DFT results

rhombohedral gold (No. 166)
functional: DFT-PBEsol
volume: 17 Å³/atom
measured: Au (Fm-3m): volume = 16.88 Å³/atom (293 K, diffraction)

alpha-diplatinum silicide, -1.2% equibiaxial strain in (100)
functional: DFT-PBEsol
volume: 15 Å³/atom
measured: unstrained Pt2Si (I4/mmm): volume = 15.49 Å³/atom (diffraction)

tetragonal BaTiN2 (No. 122)
functional: DFT-HSE06
theoretical band gap: 2.8 eV

tetragonal Cd4HgSeTe4 (No. 82), uniaxial strain ∥ [110]: -1.2%
functional: PET-MAD-S 1.6 (machine-learned potential)
lowest optical phonon at the zone centre (negative if imaginary): 31.31 cm⁻¹

orthorhombic molybdenum diboride (No. 59)
functional: DFT-r2SCAN
volume: 10 Å³/atom
measured: MoB2 (P6/mmm): volume = 8.36 Å³/atom (diffraction)

cubic HfZr3P4 (No. 221)
functional: DFT-r2SCAN
energy of formation: -1.5 eV/atom

tetragonal ZrTiAg (No. 107)
functional: DFT-PBEsol
remark: without LO-TO splitting
top optical phonon: 249 cm-1

rhombohedral PbSi3CGe3 (No. 160)
functional: MACE-MPA-0 (machine-learned potential)
lowest optical phonon at the zone centre (negative if imaginary): 41.89 cm⁻¹

orthorhombic hafnium germanate (No. 65), under 20 GPa pressure
functional: SevenNet-0 (machine-learned potential)
volume: 10 Å³/atom
measured: HfGeO4 (I41/a) at ambient pressure: volume = 10.34 Å³/atom (diffraction)

trigonal Ti2AgAl3 (No. 156)
functional: DFT-HSE06
remark: without LO-TO splitting
top optical phonon: 335 cm-1

zinc blende indium antimonide (No. 216)
functional: DFT-r2SCAN
remark: doubtful: the gap is so narrow that the bands may be crossed or inverted
theoretical band gap: 0.0 eV
measured: band gap = 0.17 eV (ZnS type, 298 K)

monoclinic MgZn5CdS7 (No. 8)
functional: DFT-HSE06
energy of formation: -1.0 eV/atom